DFT results

As4Ca4GaLi [Cm] by PET-OMat-S (machine-learned potential) -> isotropic shear modulus μ (Hill approximation) 25.09 GPa, VRH-averaged elastic modulus E 62.58 GPa
C5GeSi5Sn [R3], under biaxial strain of +2% in the (0001) plane by DFT (PBE) (remark: doubtful) -> hole effective mass (harmonic mean over directions) 2.550 m0
C3Si2Sn3 [P3m1] by PET-OMat-S (machine-learned potential) -> ΔEf 0.61 eV atom⁻¹
HfTiN2 [P-6m2], on the lattice of HfZrN2 by DFT-LDA (remark: doubtful) -> average vF 3.539 10⁵ m/s
Mg2O4Si [P-3m1], +1% axial strain in the [0001] direction by DFT-LDA -> V/N 10.2 Å³/atom [experimental value: unstrained Mg2O4Si (Pnma): volume 10.37 Å³/atom (diffraction)]
AlGaInN3 [Cc], +2.4% (100) biaxial strain, out-of-plane dimension fixed by HSE06@PBE -> calculated band gap Eg 2.49 eV
Mn2SeTe [C222] by DFT-LDA -> hole effective mass (harmonic mean over directions) 1.258 m0, highest spin magnetic moment among all atomic sites 4.404 μB
FePt2 [I4/mmm], fixed FeNi2 cell by CHGNet 0.3.0 (machine-learned potential) -> wavenumber of the lowest-lying optical phonon at the Brillouin zone centre (negative if imaginary) 151.8 1/cm
MoSi2-type CuHf2 [I4/mmm] by DFT (PBEsol) -> density of states within about 0.2 eV of the Fermi energy 0.526 states/eV per atom, average vF 4.003 10⁵ m/s
ZnSiPSb [R3m] by r2SCAN meta-GGA -> density of states at the Fermi level 0.517 states/eV per atom, average vF 4.615 10⁵ m/s
SZn [P3m1] by HSE06@PBE -> calculated minimum vertical band gap 3.335 eV [experimental value: SZn (sphalerite, F-43m): band gap 3.67 eV]
TiW [Cmmm], +2.4% shear strain between [010] and [100] by DFT (PBEsol) -> density of states within about 0.2 eV of the Fermi energy 1.352 states/eV per atom, average vF 4.148 10⁵ m/s, elastic strain energy 2.158 meV atom⁻¹, shearing stress 1.877 GPa